| crystal | symmetry | case | theory | calculated band gap [eV] | measured |
|---|---|---|---|---|---|
| VMo₃Te₂S₆ | No. 6 | - | vdW-DF-cx | 0.0 | - |
| AuCuSn₈ | No. 21 | (010) facet, 17.6 Å thick film | PBE | 0.0 | - |
| NbW6 | Fmmm | - | r2SCAN | 0.0 | - |
| Be₂Ge₂As₃P | No. 6 | - | AM05 | 0.0 | - |
| HfSi₄C₅ | No. 82 | (100) facet, 3.5 Å thick film | MS2 | 0.0 | - |
| CdTeMoO₆ | No. 113 | - | SCAN | 3.4 | band gap 3.59 eV (tetragonal) |
| ScGaP₂O₈ | No. 81 | - | HSE06 | 6.8 | - |
| CsRbPtCl₆ | No. 216 | - | GW (G0W0@PBEsol) | 4.2 | - |
| Al2TeSe | - | sheet | HSE06@PBE | 2.5 | - |
| Ga₃AlAs₂P₂ | No. 8 | - | r2SCAN+D3(BJ)-ATM | 1.7 | - |
| Sb₄Se₃SI₄ | No. 6 | - | HSE06@PBE | 1.9 | - |
| Mg₂GeSe₄ | No. 5 | - | HSE06+D3(BJ) | 2.4 | Mg2GeSe4 (orthorhombic, Pnma): band gap 2.02 eV (single crystal) |
| KSrCO₃F | No. 187 | - | HSE06@PBE | 5.9 | optical gap 6.36 eV (single crystal, UV transmission cut-off wavelength) |
| LuScSiGeO₇ | No. 1 | - | PBEsol | 4.5 | - |
| AlInPAs | No. 6 | - | LDA | 0.7 | - |
| YBi₂SbS₆ | No. 8 | ultrathin sheet, number of layers: 1 | HSE06@PBE | 1.7 | - |
| Ga2AsP | Cm | (010) surface, 17.6 Å film | PBEsol | 1.1 | bulk Ga2AsP (alloy, F-43m): band gap 2.0 eV (300 K) |
| VNbSe₄ | No. 14 | - | PBEsol | 0.0 | - |
| rhombohedral bismuth selenide | No. 166 | ultrathin sheet, 3L | HSE06@PBE | 0.7 | Bi2Se3 (tetradymite-type, 6 quintuple layers, R-3m): optical gap 0.5 eV (few layers, film, 6 layers, optical absorption) |
| BiSb3SeTe5 | Cm | sheet, 1 layer | HSE06 | 1.0 | - |
| Rb₂CO₃ (rubidium carbonate) | No. 193 | - | PBE0@PBE | 6.5 | - |
| tetragonal rutile tin dioxide | - | (001) facet, 6.4 Å thick film | vdW-DF-cx | 0.9 | SnO2 (P42/mnm): band gap 3.7 eV (n-type) |
| Li₃As (lithium arsenide) | No. 225 | (110) facet, 19.5 Å thick film | TPSS | 1.3 | - |
| PtNi3 | C2/c | (001) surface, 5.5 Å film | PBE | 0.0 | - |